H2HgSnO4 [Pmc21, orthorhombic], biaxially strained by +1% in the (001) plane by PBEsol → strain energy 0.934 meV atom⁻¹, mean in-plane normal stress in the tension-positive convention 1.591 GPa
rhombohedral Zr<sub>2</sub>Cr<sub>6</sub>Fe<sub>11</sub> [R-3m, no. 166] by PBE → magnetization M 0.86 μB per atom
HfGeSi2O8 [I-4m2], -2% biaxial strain in the (001) plane by PBEsol → unit-cell parameter a 6.265 Å, c 6.091 Å, ρ 6.046 g/cc, average distance from each atom to its closest neighbor 1.696 Å, shortest Hf–neighbor distance in the first coordination shell 2.011 Å, first-shell Hf bond distance (max.) 2.280 Å
monoclinic CaLa<sub>2</sub>TiO<sub>6</sub> [P2<sub>1</sub>/c, no. 14] by r2SCAN+rVV10 (remark: doubtful: it includes the strain energy of another functional's geometry) → heat of formation -3.69 eV per atom
2H-CuInO<sub>2</sub> by AM05 → harmonic mean of the directional hole effective masses 2.601 mₑ
orthorhombic K<sub>2</sub>TaVO<sub>6</sub> [Amm2, no. 38] by PBEsol → ρ 5.484 g/cc, average distance from each atom to its closest neighbor 1.995 Å, unit-cell parameter a 7.592 Å, lattice parameter b 5.655 Å, c 5.728 Å, average nearest-neighbor distance at the 6-coordinate V site 1.970 Å
tetragonal Ru<sub>3</sub>PtNiSi<sub>5</sub> [P4mm, no. 99] by PBE → heat of formation -0.46 eV per atom
Sc2YN3 [I4/mmm], on the lattice of Sc2InN3 by PET-OMat-S (machine-learned potential) → polycrystalline shear modulus in the Voigt-Reuss-Hill approximation 152.1 GPa, E<sub>VRH</sub> 368.7 GPa, single-crystal elastic constant C11 425.6 GPa, single-crystal elastic constant C12 130.2 GPa, single-crystal elastic constant C13 100.5 GPa, single-crystal elastic constant C33 409.8 GPa
tetragonal BaSrHfSnO<sub>6</sub> [I-4, no. 82] by PBE (remark: doubtful) → c 8.347 Å, average nearest-neighbor distance at the 6-coordinate Hf site 2.083 Å
tetragonal LiBiCr<sub>4</sub>O<sub>8</sub> [I-4m2, no. 119], under uniaxial strain of +3.6% in the [100] direction by PW91 → maximum site-projected spin moment 2.741 μB
rock-salt RbBr [Fm-3m, no. 225] by PBE+SOC → mean atomic volume 43.1 A^3/atom [measured: volume 40.65 Å³/atom (diffraction)]
Sn2GeC5 [Pmm2] by PET-OMAD-S (machine-learned potential) → mean atomic volume 14.6 A^3/atom
hexagonal Na<sub>2</sub>LiSbO<sub>4</sub> [P-6m2, no. 187] by MACE-MPA-0 (machine-learned potential) (remark: without LO-TO splitting) → highest optical phonon frequency at Γ 790 cm^-1
monoclinic CdInS<sub>2</sub>Br [C2/m, no. 12] by r2SCAN → average nearest-neighbor distance at the 5-coordinate In site 2.636 Å
antiperovskite Na<sub>3</sub>OBr by r2SCAN → electron effective mass 0.32 mₑ
InSbSeTe<sub>2</sub>, ultrathin sheet, in-plane ε<sub>xx</sub> = ε<sub>yy</sub> = -1% by LAK (remark: doubtful) → electron affinity χ 4.71 eV
triclinic H<sub>2</sub>ZnSO<sub>5</sub> [P-1, no. 2], -3.6% isotropic strain within the (100) plane by r2SCAN → mean atomic volume 9.3 A^3/atom [measured: unstrained H2ZnSO5 (C2/c): volume 9.83 Å³/atom (diffraction)]
Au3AgSb [P2/m], on the lattice of Au3InSb by PBEsol → average distance from each atom to its closest neighbor 2.796 Å, average nearest-neighbor distance at the 11-coordinate Ag site 3.103 Å
trigonal Sr<sub>3</sub>ZrTi<sub>2</sub>O<sub>9</sub> [P-3m1, no. 164] by WC → heat of formation -3.44 eV per atom
orthorhombic HfSiO<sub>4</sub> [Cmmm, no. 65], +1.2% isotropic strain within the (001) plane by PET-MAD-S 1.6 (machine-learned potential) → strain energy 4.426 meV atom⁻¹, mean in-plane normal stress in the tension-positive convention 5.700 GPa
hexagonal ordered Ge<sub>0.75</sub>Sn<sub>0.25</sub> [P-6m2, no. 187] by PBEsol → electronic density of states near the Fermi level (within about 0.2 eV) 0.452 states/eV per atom
hexagonal ZrN [P6<sub>3</sub>/mmc, no. 194], (0001)-plane biaxial strain: +3%, cell clamped out of plane by PBEsol (remark: doubtful) → Fermi velocity averaged over the Fermi surface 4.499 10⁵ m/s
hexagonal HfSiC<sub>2</sub> [P6<sub>3</sub>mc, no. 186] by SCAN (remark: doubtful: it includes the strain energy of another functional's geometry) → heat of formation -0.18 eV per atom
B2 PtAl [Pm-3m] by optB88-vdW (remark: without LO-TO splitting) → highest optical phonon frequency at Γ 200 cm^-1